Simulation summary

We ran TASK on Ag2HfWO6 (Fm-3m) and found that its calculated smallest valence-to-conduction band gap at the same k-point is 2.619 eV.
We ran HISS on Nb5S2 (I4/mmm) and found that its calculated electronic band gap is 0.00 eV.
When NiGaSe2 (P-4m2) is calculated with PBEsol, the ΔHf is -0.37 eV/atom.
When MgScAlTe4 (I-4) is calculated with PBEsol, the hole effective mass (harmonic mean over directions) is 0.992 mₑ.
We ran MACE-MPA-0 (machine-learned potential) on ScNb2O6 (P-1) and found that its polycrystalline shear modulus in the Voigt-Reuss-Hill approximation is 72.11 GPa, its Young's modulus (Voigt–Reuss–Hill average) is 189.7 GPa, its ΔE vs. P21/c order is 3.506 meV per atom, its Poisson's ratio νH in the Hill approximation is 0.316, its longitudinal wave velocity of the polycrystalline aggregate is 7.395 km/s and its S-wave velocity of the polycrystalline material is 3.838 km/s.
We ran r2SCAN+D3(BJ) on C14H14N4O6 (P-1) and found that its minimum optical phonon frequency ω_min at the Γ point (imaginary modes negative) is 47.06 cm⁻¹.
We ran GLLB-SC on BeMg4Se5 (I-4) and found that its CBM effective mass is 0.23 mₑ.
We ran r2SCAN on MgIrSn2 (Cmcm) (uniaxial strain ∥ [001]: +1.5%) and found that its a-axis length is 4.064 Å, its unit-cell parameter b is 9.809 Å, its c is 8.239 Å, its crystal density is 9.180 g/cm3, its average distance from each atom to its closest neighbor is 2.753 Å and its shortest Ir nearest-neighbour distance is 2.734 Å.
When Bi2OS2 (P4/nmm) (biaxial ε∥ = -2.25%, (001) plane) is calculated with DD-PBE0, the calculated smallest valence-to-conduction band gap at the same k-point is 1.220 eV. Experimentally, Bi2OS2 (P4/nmm) has an optical gap of 0.99 eV (from a Tauc plot that assumes a direct transition, at an unstated temperature, by diffuse reflectance, on a powder).
We ran r2SCAN on Ga3Al5P7As (R3m) (-0.75% biaxial strain in the (0001) plane) and found that its hole effective mass (harmonic mean over directions) is 0.386 mₑ, its strain-induced change in total energy is 1.542 meV per atom and its avg. in-plane stress (+ = tension) is -1.558 GPa.
We ran r2SCAN on MoAl5 (R-3c) and found that its ΔHf is -0.26 eV/atom.
We ran HSE06 on ThCr2Si2-type BaPd2As2 (under an applied pressure of 1.5 GPa) and found that its calculated electronic band gap is 0.00 eV. Experiment gives BaPd2As2 (I4/mmm) at ambient pressure a band gap of 0 eV (a metal, no gap).
We ran r2SCAN+D3(BJ) on CS2 (Cmce) (biaxial ε∥ = -1.6%, (001) plane) and found that its cell volume per atom is 25.4 Å³ per atom.
When Mn6Ga2Al (C2/m) is calculated with r2SCAN, the near-Fermi-level density of states (DOS, window half-width ≈ 0.2 eV) is 0.509 states/eV per atom, the spin polarization P close to the Fermi level is -39.09 % and the largest atomic spin magnetic moment is 3.714 Bohr magnetons.
When Ti4Ag3 (I4/mmm) is calculated with r2SCAN, the cell volume per atom is 17.1 Å³ per atom.
When Mn4Sb2AsP (P-3m1) is calculated with PBEsol, the magnetization M is 1.00 μB/atom.
When Hf3TiO8 (Pm-3m) is calculated with BEEF-vdW, the cell volume per atom is 10.6 Å³ per atom.
When Ag2CdSiS2Se2 (C2) is calculated with PET-MAD-S 1.6 (machine-learned potential) (remark: without LO-TO splitting), the ω_max(Γ) is 482 cm⁻¹.
When MgZn3S4 (R3m) is calculated with HSE06, the calculated smallest valence-to-conduction band gap at the same k-point is 3.462 eV. Measurements on Zn0.75Mg0.25S (alloy, P63mc) find a band gap of 3.95 eV (film, 300 K, optical transmission).
When MgAgGaSe3 (Cm) is calculated with r2SCAN, the bulk modulus B0 is 54 GPa.
When C17Fe5PdO16 (P-1) is calculated with rVV10, the polycrystalline shear modulus in the Voigt-Reuss-Hill approximation is 4.54 GPa, the Young's modulus (Voigt–Reuss–Hill average) is 12.04 GPa and the Poisson's ratio νH in the Hill approximation is 0.327.
We ran r2SCAN on Sc2MnCuSi4 (Amm2) (biaxial ε∥ = -1.2%, (001) plane) and found that its cell volume per atom is 14.2 Å³ per atom.
When TiFe2Al (P4/mmm) (biaxial ε∥ = -2.25%, (100) plane) is calculated with r2SCAN (remark: doubtful: the run may have ended in a false, metastable or unconverged electronic or spin state; without LO-TO splitting), the ω_max(Γ) is 347 cm⁻¹.
We ran PET-OMat-S (machine-learned potential) on Zr5Mo2 (I4/mmm) and found that its minimum optical phonon frequency ω_min at the Γ point (imaginary modes negative) is 57.58 cm⁻¹.